First-principles data

rock-salt ScP (space group Fm-3m), (001) surface, 15.8 Å film
functional: PW91
work function: 4.49 eV

ReSTe (space group F-43m), (001) facet, 5.0 Å thick layer
functional: LDA
work function: 4.95 eV

Ag2CuSn (space group P21/m), (010) facet, 9.1 Å thick layer
functional: RPBE
work function: 4.16 eV

PdNiSi (space group P3m1), (11-20) surface, 7.9 Å film
functional: LDA
work function: 4.99 eV

TiSi (titanium monosilicide) (space group Cmmm), (100) facet, 3.6 Å thick layer
functional: LDA
work function: 3.98 eV

TaWC (space group P3m1), (11-20) facet, 7.7 Å thick layer
functional: PBE
work function: 3.93 eV

TiPtSiGe (space group Pmn21), (100) facet, 7.3 Å thick layer
functional: PBE
work function: 4.37 eV

TiNiSi2, (100) slab, roughly 8 angstroms thick, using the ordered phase's crystallographic axes, outermost titanium atoms replaced by hafnium
functional: RPBE
work function: 3.96 eV

BaZrFe4P4 (space group C2/m), (010) facet, 7.7 Å thick layer
functional: PBEsol
remark: doubtful
work function: 3.54 eV

Hf2CN (space group P4/mmm), (110) facet, 6.8 Å thick layer
functional: PBE
work function: 2.91 eV

Mo (molybdenum), (110) facet, 11.0 Å thick layer
functional: PBE
work function: 4.20 eV
experimental value: work function = 4.95 eV ((110) face)

CoNiAl2 (space group P4/mmm), (110) surface, 6.0 Å film
functional: PBEsol
work function: 4.90 eV

Ta2TiC3 (space group Immm), (001) facet, 18.8 Å thick layer
functional: PBEsol
work function: 4.23 eV

TiWC (space group P3m1), (11-20) facet, 7.5 Å thick layer
functional: LDA
work function: 3.95 eV

NiMoP2 (space group P63/mmc), (10-10) facet, 11.6 Å thick layer
functional: r2SCAN
work function: 4.96 eV

CoRuAl2 (space group P4/mmm), (110) facet, 4.1 Å thick layer
functional: PBEsol
work function: 4.80 eV

RhCuAl4 (space group I422), (100) surface, 9.0 Å film
functional: PBEsol
work function: 4.40 eV

Fe3Co2Ni (space group P4/mmm), (110) facet, 6.0 Å thick layer
functional: PBEsol
work function: 4.96 eV

Co, (0001) film, about 14 Å thick, with Rh for the outermost Co
functional: PBE
work function: 5.21 eV

ZrMoIr2Si2 (space group Pmn21), (100) facet, 3.8 Å thick layer
functional: r2SCAN
work function: 4.48 eV

Sb4S3Te3, point defect V_Sb[0] (next to 4 S and 2 Te) in a sheet, 20-atom host supercell
functional: PBE
remark: doubtful
work function: 4.91 eV

MoSi2-type Hf2Cu (space group I4/mmm), (100) surface, 4.7 Å film
functional: r2SCAN
work function: 3.60 eV

C54-titanium disilicide, (100) facet, 4.8 Å thick layer
functional: PBEsol
work function: 3.95 eV
experimental value: TiSi2 (Fddd): work function = 3.95 eV

Zr2NbN3 (space group P-3m1), (10-10) surface, 8.3 Å film
functional: optB88-vdW
work function: 3.96 eV

ZrTaMo (space group Cmmm), (010) facet, 20.8 Å thick layer
functional: PBE
work function: 4.20 eV

HfVSi (space group P4/nmm), (100) facet, 3.6 Å thick layer
functional: r2SCAN
work function: 3.95 eV

HfTiSi4 (space group Amm2), (010) facet, 3.6 Å thick layer
functional: r2SCAN
work function: 4.62 eV

NiAgIn4 (space group I422), (100) surface, 6.8 Å film
functional: PBE
work function: 4.09 eV

W (tungsten), (110) facet, 11.2 Å thick layer
functional: WC
work function: 4.84 eV
experimental value: work function = 5.25 eV ((110) face, clean surface)

Ir3Rh (space group C2/m), (010) facet, 8.1 Å thick layer
functional: PBEsol
work function: 4.97 eV

SrNi2Ge2 (space group I4/mmm), (101) facet, 7.7 Å thick layer
functional: PBEsol
work function: 4.32 eV

SrScSi4 (space group I-4m2), (100) facet, 4.2 Å thick layer
functional: PBEsol
work function: 3.65 eV